{"formula": "NaC4Bi2Se", "sg": "P2/m", "xc": "r²SCAN+rVV10", "volume [Å³/atom]": 21}
{"formula": "Cu2CdGeO4", "sg": "P2/c, no. 13", "xc": "r²SCAN", "volume [Å³/atom]": 12}
{"formula": "high-temperature LaIr2Si2", "observed": "LaIr2Si2 (I4/mmm): volume = 17.18 Å³/atom (diffraction)", "xc": "r²SCAN", "volume [Å³/atom]": 18}
{"formula": "Sn6Nb5S16", "sg": "Cm, no. 8", "xc": "r²SCAN+rVV10", "volume [Å³/atom]": 21}
{"formula": "Mg15BeSnSi15As24P8", "sg": "P1, no. 1", "xc": "r²SCANh", "volume [Å³/atom]": 23}
{"formula": "Cs5AgP2", "sg": "P6_3/mmc, no. 194", "xc": "r²SCAN", "volume [Å³/atom]": 41}
{"formula": "BaCd2ZnTe4", "sg": "I-4, no. 82", "xc": "HSE06+D3", "volume [Å³/atom]": 31}
{"formula": "BeWO4", "sg": "P6_422, no. 181", "xc": "HSE06", "volume [Å³/atom]": 16}
{"formula": "Hf2O3S", "sg": "P4/nmm", "xc": "r²SCAN+rVV10", "volume [Å³/atom]": 12}
{"formula": "Na2SrGeSb2(PO4)6", "sg": "C2/c, no. 15", "xc": "PBEsol", "volume [Å³/atom]": 13}
{"formula": "KTl3MnV2TeO12", "sg": "P1", "xc": "r²SCAN+rVV10", "volume [Å³/atom]": 16}
{"formula": "ScNi4As2", "sg": "R-3m, no. 166", "xc": "r²SCAN", "volume [Å³/atom]": 13}
{"formula": "LuMoO3", "sg": "Pnma, no. 62", "xc": "r²SCAN", "volume [Å³/atom]": 12}
{"formula": "NaDyO2", "sg": "R-3m", "xc": "r²SCAN+rVV10", "volume [Å³/atom]": 14}
{"formula": "Nb3Re", "sg": "Fm-3m, no. 225", "xc": "r²SCAN", "volume [Å³/atom]": 17}
{"formula": "GaSCl", "sg": "R3m, no. 160", "xc": "HSE06+D3", "volume [Å³/atom]": 23}